[GAM] ZnSi2O5 (C2/c): calculated energy gap = 3.84 eV
[r²SCAN] Ca6AlSnO2 (Fm-3m), under biaxial strain of +1.5% in the (001) plane: calculated energy gap = 0.00 eV
[HSE] MgAl2O4 spinel (Fd-3m), -1.5% uniaxial strain along [111]: calculated energy gap = 7.21 eV
[r²SCAN] Sn9Si7 (P3m1), +1.5% biaxial strain in the (0001) plane, other dimensions held: calculated energy gap = 0.00 eV
[GW (G0W0@PBEsol)] α-alane (AlH3): calculated energy gap = 4.39 eV; vs experimental value: optical gap = 3.72 eV (powder, UV-vis diffuse reflectance absorption edge)
[DD-r2SCANH] Mg2KAlTe4 (I-42m): calculated energy gap = 3.16 eV
[GGA-PBEsol] Y2Pd2In (P4/mbm): calculated energy gap = 0.00 eV
[r²SCAN] Cs3RbIr2Cl2Br10 (Pmm2), at a pressure of 4 GPa: calculated energy gap = 0.00 eV
[HISS] Mn4Pt2CuAg (C222), under biaxial strain of +3% in the (001) plane, other dimensions fixed: calculated energy gap = 0.00 eV
[PBEsol+DMFT] Rh4Pt (R-3m): calculated energy gap = 0.00 eV
[r²SCAN] Nb3WCN2 (Imm2): calculated energy gap = 0.00 eV
[GGA-PBEsol] LiHf3O6 (Cm), keeping the LiTi3O6 lattice: calculated energy gap = 0.00 eV
[r²SCAN] Lu2ZnSi2 (Immm): calculated energy gap = 0.00 eV
[vdW-DF3-opt1] LiS (P63/mmc), under biaxial strain of +4.5% in the (0001) plane, other dimensions fixed: calculated energy gap = 1.31 eV
[GGA-PBEsol] Si3Ge6C (R3m), uniaxial [0001] strain of -2%: calculated energy gap = 0.00 eV
[HSE] RuAu3Al4 (P4/mmm): calculated energy gap = 0.00 eV
[evGW@r2SCAN] Na2La2SbCl5 (I4/mmm), at a pressure of 1 GPa: calculated energy gap = 0.19 eV
[AM05] ScCuAl4Ge2 (R-3m), shear strain of +2.4% between the [0001] and [11-20] directions: calculated energy gap = 0.00 eV
[HSE] ReSTe (F-43m): calculated energy gap = 0.54 eV
[r2SCAN+D3(BJ)] N (P21): calculated energy gap = 7.54 eV; vs experimental value: N2 (Pa-3): optical gap = 8.5 eV (film, 6 K, VUV absorption)
[r²SCAN] Ca2Ni3P (R-3m): calculated energy gap = 0.00 eV
[r²SCAN] RbBiSTe (R3m): calculated energy gap = 1.66 eV
[HISS] MnCoZn2 (I4/mmm), at a pressure of 3 GPa: calculated energy gap = 0.00 eV
[MGGAC] BaCa2ZnSi2O8 (P-3m1): calculated energy gap = 5.86 eV